{"compound": "GaAs", "system": "(110) slab, t ≈ 10 Å, outermost As atoms replaced with Sb", "method": "r2SCAN meta-GGA", "electron affinity [eV]": 4.08}
{"compound": "Cd4Mg3ZnSe3Te5", "space_group": "Pm", "method": "GLLB-SC", "mean electron effective mass [m_e]": 0.14}
{"compound": "SnPbSSe", "system": "sheet", "method": "WC", "ionization energy [eV]": 4.19}
{"compound": "Ti2GaAl", "space_group": "Pmmm", "system": "(110) surface, 4.6 Å film", "method": "DFT (PBEsol)", "surface energy [J/m2]": 1.89}
{"compound": "GeSi4", "space_group": "R3m", "system": "neutral silicon-site vacancy (site 5 of 8), 30-atom supercell, Si-rich conditions", "method": "DFT (PBEsol)", "formation energy [eV]": 3.45}
{"compound": "vacancy-ordered double perovskite Cs2SnCl6", "measured": "optical gap 4.89 eV (powder, diffuse reflectance)", "method": "r2SCAN meta-GGA", "computed band gap [eV]": 3.20}
{"compound": "GeSi3", "space_group": "P-4m2", "method": "DFT (PBEsol)", "computed band gap [eV]": 0.24}
{"compound": "WTiSi2", "space_group": "P-6m2", "method": "PET-OMAD-S (machine-learned potential)", "elastic constant C44 [GPa]": 169.5, "Poisson's ratio (Hill average)": 0.318, "longitudinal speed of sound in a polycrystal [km/s]": 5.762, "transverse speed of sound in a polycrystal [km/s]": 2.979, "elastic Debye temperature [K]": 406.1}
{"compound": "Si2N2O(010) surface", "space_group": "Cmc21", "system": "thickness t = 11.0 Å", "method": "r²SCAN+D3(BJ)", "electron affinity [eV]": 3.10}
{"compound": "Sn2Ge2TeSe7", "system": "two-dimensional crystal", "method": "DFT-LDA", "remark": "doubtful: it includes the strain energy of another functional's geometry", "formation energy [eV/atom]": -0.12}
{"compound": "rock-salt SnTe", "space_group": "Fm-3m", "system": "(001) surface, 9.4 Å film", "measured": "SnTe (cubic, Fm-3m): electron affinity 4.5 eV (298 K)", "method": "r2SCAN meta-GGA", "electron affinity [eV]": 3.84}
{"compound": "Sn3Bi2(0001) surface", "space_group": "P-3m1", "system": "thickness t = 7.0 Å", "method": "DFT (PBE)", "work function [eV]": 3.86}
{"compound": "TaNbN2", "space_group": "P-6m2", "system": "neutral nitrogen-site vacancy, 36 atoms per supercell", "method": "DFT-LDA", "mean outward shift of the defect site's first shell of neighbours [Å]": 0.008, "largest shift of a host atom [Å]": 0.013}
{"compound": "Te", "space_group": "Pm-3m", "measured": "Te (P3121): volume 33.99 Å³/atom (diffraction)", "method": "DFT (PBE)", "volume [Å³/atom]": 32.8}
{"compound": "TiNbSi2", "space_group": "Immm", "method": "rev-vdW-DF2", "density of states within about 0.2 eV of the Fermi level [states/eV per atom]": 0.485, "mean Fermi velocity [10⁵ m/s]": 5.433}
{"compound": "monoclinic GaAlO3", "space_group": "C2/m", "system": "(100) surface, 11.8 Å film", "method": "HSE06@PBE", "electron affinity [eV]": 3.44}